| Formula | Space group | Case | Theory | Remark | Result | observed |
|---|---|---|---|---|---|---|
| Pt₂VS₅Se | P3m1, trigonal | - | HISS | - | net magnetic moment 0.13 μB/atom | - |
| Al₂AgAu₂La | P-3m1, trigonal | - | r2SCAN+SOC | - | density of states within about 0.2 eV of the Fermi level 0.460 states/eV per atom | - |
| B2 KH | - | - | PET-OMat-S+D3(BJ) (machine-learned potential) | - | volume 18.5 Å³/atom | KH (Fm-3m): volume 23.15 Å³/atom (diffraction) |
| ordered Hg₀.₄Cd₀.₆S | R3m, rhombohedral | in the Hg₂Zn₃S₅ lattice | PET-OMat-S (machine-learned potential) | without LO-TO splitting | highest zone-center phonon frequency 349 cm-1 | - |
| PtSnTiS₆ | P3m1, trigonal | shear strain of +1.8% between the [1-100] and [11-20] directions | PET-MAD-S 1.6+D3(BJ) (machine-learned potential) | without LO-TO splitting | highest zone-center phonon frequency 384 cm-1 | - |
| Au₃Cr | Pm-3m, cubic | - | HSE03 | not the ground state | net magnetic moment 0.00 μB/atom | - |
| Ni₂TaP₂ | P-3m1, trigonal | - | WC | - | calculated band gap 0.00 eV | - |
| Sn₂Zn₄TeSe₅ | C2/m, monoclinic | - | HSE | - | density of states within about 0.4 eV of the Fermi level 0.089 states/eV per atom | - |
| InPd₇ | I4/mmm, tetragonal | +3% axial strain in the [100] direction | GGA-PBEsol | without LO-TO splitting | highest zone-center phonon frequency 219 cm-1 | - |
| Cd₂K₂OSe₂ | C2/m, monoclinic | +3% (010) biaxial strain, out-of-plane dimension fixed | evGW@r2SCAN | - | calculated smallest direct gap 2.746 eV | - |
| MgNaAsO₄ | I-4, tetragonal | - | GGA-PBEsol | without LO-TO splitting | highest zone-center phonon frequency 824 cm-1 | - |
| LuPO₄ | P4/nbm, tetragonal | - | DFT-LDA | - | mean electronic relative permittivity 3.750; long-wavelength refractive index (mean over directions) 1.937; birefringence (extraordinary less ordinary index) -0.020 | LuPO4 (I41/amd): refractive index 1.855 (at 589 nm, along c) |